{"formula": "InLiO", "sg": "P4/mmm", "case": "point defect Cd_In, biaxially strained by -1.5% in the ordered crystal's own (001) plane, 1 out of 8", "xc": "DFT (PBEsol)", "substitutional energy [eV]": 0.46}
{"formula": "MoCrC₂", "sg": "P3̄m1", "xc": "DFT (PBEsol)", "remark": "without LO-TO splitting", "ω_max(Γ) [cm^-1]": 735}
{"formula": "ordered Hf₀.₂₅Zr₀.₂₅Ti₀.₅O₂", "sg": "Pm", "xc": "PET-MAD-S 1.6+D3(BJ) (machine-learned potential)", "remark": "doubtful: the cell and its end members may not have kept one structure", "mixing energy relative to ZrTiO₄ and HfTiO₄ in the Pmn21 structure [meV atom⁻¹]": 0.462}
{"formula": "ZrTe₂ (zirconium ditelluride)", "sg": "P3̄m1", "case": "two-dimensional structure, 4-layer", "xc": "PBE+D3(BJ)", "cleavage energy Ecl [J/m2]": 0.62}
{"formula": "(110) TaW₂Mo₂ surface", "sg": "I4/mmm", "case": "9.0 Å thick film", "xc": "DFT (PBE)", "E_surf [J/m2]": 3.00}
{"formula": "baddeleyite-type hafnium oxide", "case": "neutral point defect Fᵢ, supercell size: 24 atoms", "xc": "DFT (PBE)", "max. displacement of host atoms [Å]": 0.719}
{"formula": "Ga2AsSb", "sg": "R3m", "case": "(11-20) surface, 4.2 Å film", "xc": "r2SCAN meta-GGA", "remark": "doubtful: it includes the strain energy of another functional's geometry", "E_surf [J/m2]": 0.46}
{"formula": "(110) ordered Zr₀.₅Ti₀.₅Si₂ surface", "sg": "F222", "case": "6.4 Å thick film", "xc": "DFT (PBE)", "electron work function [eV]": 3.73}
{"formula": "ordered Li₂CdSn₀.₅Ge₀.₅S₄", "sg": "Pm", "xc": "HSEsol", "remark": "doubtful: it includes the strain energy of another functional's geometry", "mixing energy relative to Li₂CdSnS₄ and Li₂CdGeS₄ in the Pmn21 structure [meV atom⁻¹]": 2.195}
{"formula": "(101̄0) VCrSe₂ surface", "sg": "P3̄m1", "case": "6.3 Å thick film", "xc": "vdW-DF-cx", "remark": "not the ground state; doubtful: it includes the strain energy of another functional's geometry", "E_surf [J/m2]": 0.80}
{"formula": "MgCdZnO3", "sg": "P3m1", "case": "Cu substituting for Mg, under -1% of biaxial strain in the (0001) plane, 1 in 4", "xc": "DFT (PBEsol)", "substitutional energy [eV]": 4.88}
{"formula": "(110) fluorite-type Al₂Cu surface", "case": "8.1 Å thick film", "xc": "DFT (PBEsol)", "E_surf [J/m2]": 1.46}
{"formula": "(110) TiNbGe₄ surface", "sg": "F222", "case": "4.3 Å thick film", "xc": "DFT (PBEsol)", "near-Fermi-level density of states (DOS, window half-width ≈ 0.2 eV) [states/eV per atom]": 0.582}
{"formula": "rammelsbergite (nickel diarsenide)", "case": "(001)-oriented surface, 8.9 Å thick film", "xc": "WC", "electron work function [eV]": 4.89}
{"formula": "(010) ordered Cs₀.₅Rb₀.₅AuSe surface", "sg": "Amm2", "case": "3.6 Å thick film", "xc": "DFT (PBE)", "E_surf [J/m2]": 0.17}
{"formula": "(100) ordered Zr₀.₅Ti₀.₅O₂ surface", "sg": "C2/m", "case": "15.4 Å thick film", "xc": "DFT (PBEsol)", "remark": "doubtful: it includes the strain energy of another functional's geometry", "E_surf [J/m2]": 1.21}
{"formula": "ordered Cd₀.₅Zn₀.₅S₀.₅Se₀.₅", "sg": "Pmc2₁", "case": "neutral point defect Se_S, supercell size: 32 atoms", "xc": "DFT (PBEsol)", "average outward displacement of the defect's nearest neighbors [Å]": 0.091, "max. displacement of host atoms [Å]": 0.099}
{"formula": "Cd₂HgSeTe₂", "sg": "P3m1", "xc": "DFT (PBEsol)", "min. optical phonon freq. at Γ (imag. as negative) [cm^-1]": 21.97}
{"formula": "SiGe4C3", "sg": "P-43m", "xc": "SCAN", "heat of formation [eV per atom]": 0.59}
{"formula": "AlB2-type vanadium diboride", "sg": "P6/mmm", "xc": "DFT (PBEsol)", "near-Fermi-level density of states (DOS, window half-width ≈ 0.4 eV) [states/eV per atom]": 0.391, "orientationally averaged unscreened plasma frequency [eV]": 6.119, "ωp (basal plane) [eV]": 5.836, "unscreened plasma frequency along c [eV]": 6.649, "direction-averaged ρλ [10⁻¹⁶ Ω m²]": 7.136, "basal-plane ρλ [10⁻¹⁶ Ω m²]": 7.622}
{"formula": "zincblende zinc sulfide", "xc": "PBE0@PBE", "calculated band gap [eV]": 3.88, "measured": "band gap 3.85 eV (zincblende, 19 K, measured value quoted from literature)"}
{"formula": "(112̄0) MgSnSb₂ surface", "sg": "R3m", "case": "4.6 Å thick film", "xc": "DFT (PBEsol)", "avg. NN distance rNN [Å]": 2.740, "distance between the top and bottom atomic planes of the slab [Å]": 3.350, "shortest nearest-neighbor distance [Å]": 2.720}
{"formula": "delta-molybdenum mononitride", "sg": "P6₃mc", "case": "point defect W_Mo (site 2 of 2), on 1 of 16 sublattice sites", "xc": "r2SCAN meta-GGA", "near-Fermi-level density of states (DOS, window half-width ≈ 0.4 eV) [states/eV per atom]": 0.364}
{"formula": "ilmenite NaSbO3", "sg": "R-3", "case": "(11-20) surface, 8.0 Å film", "xc": "HSE06@PBE", "CBM depth below vacuum [eV]": 4.54}